Calculated properties

optB88-vdW predicts that In₃Pd₂ (#194) (remark: doubtful) has a density of states N(E) averaged over approximately EF ± 0.2 eV of 0.474 states/eV per atom.

SOGGA gives Al₆CuNi₃ (#156) (+2.25% shear strain between [1-100] and [0001]) a density of states N(E) averaged over approximately EF ± 0.2 eV of 0.235 states/eV per atom, a ΔE vs. the undeformed cell of 2.013 meV atom⁻¹ and a tangential stress of 2.092 GPa.

r²SCAN gives TiPt2CoGe2 (P-6m2) a density of states N(E) averaged over approximately EF ± 0.2 eV of 0.606 states/eV per atom, a spin polarization around the Fermi energy of -11.22 % and a largest atomic spin magnetic moment of 1.647 μB.

BEEF-vdW gives Ag₂AuPt (#166) (-2.4% uniaxial strain along [0001]) a density of states N(E) averaged over approximately EF ± 0.2 eV of 0.345 states/eV per atom and a ⟨vF⟩ of 9.461 10⁵ m/s.

r²SCAN gives MoSnSSe₃ (#6) a density of states N(E) averaged over approximately EF ± 0.2 eV of 0.328 states/eV per atom.

MS0 predicts that BiTaSe4 (C2/m) has a density of states N(E) averaged over approximately EF ± 0.2 eV of 0.141 states/eV per atom.

rSCAN predicts that MoCr2C (Cmcm) has a density of states N(E) averaged over approximately EF ± 0.2 eV of 0.707 states/eV per atom.

GGA-PBEsol predicts that FeLi₄N₂ (#71) has a density of states N(E) averaged over approximately EF ± 0.2 eV of 0.446 states/eV per atom, a spin polarization around the Fermi energy of 5.72 %, a largest atomic spin magnetic moment of 0.949 μB, an isotropic Poisson ratio (VRH) of 0.245, an isotropic aggregate VP of 6.187 km s⁻¹ and a polycrystalline transverse sound velocity of 3.593 km s⁻¹.

GGA-PBEsol gives InCsCl₃ (#221) a density of states N(E) averaged over approximately EF ± 0.2 eV of 0.178 states/eV per atom.

HSE06 gives Sc₂AsSe (#59) a density of states N(E) averaged over approximately EF ± 0.2 eV of 0.280 states/eV per atom, an isotropic shear modulus μ (Hill approximation) of 59.59 GPa, a polycrystalline Young's modulus (Hill) of 146.2 GPa, an isotropic Poisson ratio (VRH) of 0.226, an isotropic aggregate VP of 5.816 km s⁻¹ and a polycrystalline transverse sound velocity of 3.459 km s⁻¹.

LDA predicts that Ni₂FeS₄ (#12) has a density of states N(E) averaged over approximately EF ± 0.2 eV of 0.782 states/eV per atom, a spin polarization around the Fermi energy of -6.56 % and a largest atomic spin magnetic moment of 0.134 μB.

As measured, SnMn3 (P63/mmc) has an ordered moment of 3 μB (for Mn, by neutron diffraction). HSE06 gives SnMn₃ (#194) a density of states N(E) averaged over approximately EF ± 0.2 eV of 0.408 states/eV per atom, a spin polarization around the Fermi energy of -29.14 % and a largest atomic spin magnetic moment of 3.581 μB.

HSE03 gives InAuSb (#107) a density of states N(E) averaged over approximately EF ± 0.2 eV of 0.394 states/eV per atom and a ⟨vF⟩ of 9.746 10⁵ m/s.

MGGAC predicts that Ti₄N₃O (#65) has a density of states N(E) averaged over approximately EF ± 0.2 eV of 0.382 states/eV per atom.

r²SCAN predicts that TiMnFe4 (F-43m) (+3.38% shear strain between [001] and [110]) (remark: doubtful) has a density of states N(E) averaged over approximately EF ± 0.2 eV of 0.419 states/eV per atom, a spin polarization around the Fermi energy of 37.30 % and a largest atomic spin magnetic moment of 3.598 μB.

optB88-vdW predicts that Pd₃BaGe (#107) has a density of states N(E) averaged over approximately EF ± 0.2 eV of 0.324 states/eV per atom.

r2SCAN-L predicts that TiRuIr2Si5 (P3m1) (on the lattice of TiRuNi2Si5) has a density of states N(E) averaged over approximately EF ± 0.2 eV of 0.495 states/eV per atom.

HSE06 predicts that Ir₂Cr (#12) has a density of states N(E) averaged over approximately EF ± 0.2 eV of 0.655 states/eV per atom.

GGA-PBEsol gives TaCa₃O₆ (#12) (+4.5% biaxial strain in the (100) plane, other dimensions held) a density of states N(E) averaged over approximately EF ± 0.2 eV of 0.945 states/eV per atom, a ΔE vs. the undeformed cell of 42.69 meV atom⁻¹ and an average of the two in-plane principal stresses (tension taken as positive) of 10.46 GPa.

GGA-PBEsol predicts that Cs2NaZnF6 (Fm-3m) (+1% biaxial strain in the (111) plane) (remark: doubtful: the average over energy may be far from the value at the Fermi level itself, and can even change the other way) has a density of states N(E) averaged over approximately EF ± 0.2 eV of 0.958 states/eV per atom.

HSE06 gives PtPd₃CoMo₅ (#25) (on the lattice of Cu5CoPd3Pt) a density of states N(E) averaged over approximately EF ± 0.2 eV of 0.584 states/eV per atom, a spin polarization around the Fermi energy of 4.99 % and a largest atomic spin magnetic moment of 1.857 μB.

HSE12s gives ZnBaSb₂ (#129) (+2.4% biaxial strain in the (001) plane, other dimensions held) (remark: doubtful) a density of states N(E) averaged over approximately EF ± 0.2 eV of 0.117 states/eV per atom.

r2SCAN+D3(BJ) predicts that VPtSe3Te (Cm) (+1% biaxial strain in the (100) plane) (remark: doubtful: the average over energy may be far from the value at the Fermi level itself, and can even change the other way) has a density of states N(E) averaged over approximately EF ± 0.2 eV of 0.223 states/eV per atom and a spin polarization around the Fermi energy of 25.39 %.

r2SCAN+rVV10 gives Ca2NiN2 (C2/m) a density of states N(E) averaged over approximately EF ± 0.2 eV of 0.254 states/eV per atom.

HSE06 gives W₂NbTe₆ (#8) a density of states N(E) averaged over approximately EF ± 0.2 eV of 0.378 states/eV per atom.

Experiment gives PuSb (Fm-3m) an ordered moment of 0.75 μB (for Pu, at a low temperature, by neutron diffraction, on a single crystal). r²SCAN gives PuSb (Fm-3m) a density of states N(E) averaged over approximately EF ± 0.2 eV of 2.569 states/eV per atom, a ⟨vF⟩ of 1.075 10⁵ m/s, a spin polarization around the Fermi energy of 96.49 % and a largest atomic spin magnetic moment of 4.981 μB.

r²SCAN predicts that Bi₄Ag₂Ba₃ (#12) has a density of states N(E) averaged over approximately EF ± 0.2 eV of 0.183 states/eV per atom, an isotropic shear modulus μ (Hill approximation) of 13.91 GPa, a polycrystalline Young's modulus (Hill) of 36.65 GPa, an isotropic Poisson ratio (VRH) of 0.318, an isotropic aggregate VP of 2.631 km s⁻¹ and a polycrystalline transverse sound velocity of 1.361 km s⁻¹.

HSE06 predicts that MgAu₄Ca₅ (#123) (-2.4% uniaxial strain along [001]) (remark: doubtful) has a density of states N(E) averaged over approximately EF ± 0.2 eV of 0.469 states/eV per atom.

GGA-PBEsol predicts that Ce2FeGe4 (Amm2) (+1% uniaxial strain along [100]) has a density of states N(E) averaged over approximately EF ± 0.2 eV of 1.501 states/eV per atom, a spin polarization around the Fermi energy of -21.38 %, a largest atomic spin magnetic moment of 0.933 μB, a ΔE vs. the undeformed cell of 0.995 meV atom⁻¹ and a uniaxial stress (+ tensile, − compressive) of 1.605 GPa.

WC predicts that Zn₇Pt (#225) (+1% biaxial strain in the (110) plane) has a density of states N(E) averaged over approximately EF ± 0.2 eV of 0.220 states/eV per atom.

HSE06 gives LiTiPb2O6 (R3) (-1.5% uniaxial strain along [1-100]) a density of states N(E) averaged over approximately EF ± 0.2 eV of 0.184 states/eV per atom.

SCAN predicts that V₅Nb (#164) has a density of states N(E) averaged over approximately EF ± 0.2 eV of 1.585 states/eV per atom.